Crystal, Symmetry, Case, Functional, Remark, Result, lab value
La5BaS8, I-4, -, HISS, -, density of states within about 0.4 eV of the Fermi level 0.487 states/eV per atom, -
Cs3RbBr4, Cmmm, "Se substituting for Br (next to 5 Cs and 1 Rb), 1 in 16", r²SCAN, doubtful: two programs disagree under PBEsol, largest spin moment on one atom 0.856 μB, -
SnV4C2Se(11-20) slab, P-6m2, thickness t = 7.7 Å, HISS, doubtful: it includes the strain energy of another functional's geometry, surface energy 1.76 J/m2, -
ordered W0.5Mo0.5S2, P-6m2, -, rVV10, -, calculated widest gap near the Fermi level 0.849 eV; calculated gap between filled and empty levels 0.849 eV, "W0.5Mo0.5S2 (alloy, P63/mmc): band gap = 1.4 eV (photoluminescence at ambient conditions)"
Cd4FeOSe4, I-4, -, GGA-PBEsol, -, volume 24.0 Å³/atom, -
TiPt12Sn3, P4/mmm, "Zn substituting for Sn (site 1 of 2), 1 in 6", BEEF-vdW, doubtful: it includes the strain energy of another functional's geometry, substitution energy -0.04 eV, -
SnCu2Br6, R-3, -, TM, doubtful, hole mass (harmonic mean over directions) 2.836 m_e, -
Nb6Ta(100) slab, I4/mmm, thickness t = 6.5 Å, HSE, doubtful: it includes the strain energy of another functional's geometry, surface energy 2.63 J/m2, -
ordered GaTe0.125Se0.5S0.375, P3m1, "tin substitutional on gallium (Sn_{Ga}) (site 1 of 8), 1 out of 24", r2SCAN+rVV10, doubtful, net spin moment of the cell 0.250 μB; largest spin moment on one atom 0.052 μB, -
ordered Hf0.5Ti0.5S2, -, sheet, GGA-PBEsol, -, electron affinity 5.67 eV, -
SrHOCl, P6_3mc, "tellurium substitutional on chlorine (Te_{Cl}), 1 out of 8", GGA-PBEsol, -, substitution energy 3.92 eV, -
Tl2TeCl2Br4, C2/m, -, HSE, -, volume 34.4 Å³/atom, -
scheelite-type ScLiF4(001) slab, -, thickness t = 12.5 Å, HSE12s, -, calculated band gap 9.20 eV, -
BaNiRuGe2, I-4m2, -, GGA-PBEsol, -, formation energy -0.49 eV/atom, -
Fe6Co, I4/mmm, -, PET-OMat-S (machine-learned potential), -, volume 11.5 Å³/atom, -
TiIn2, Cmmm, -, MACE-MPA-0 (machine-learned potential), -, formation energy -0.07 eV/atom, -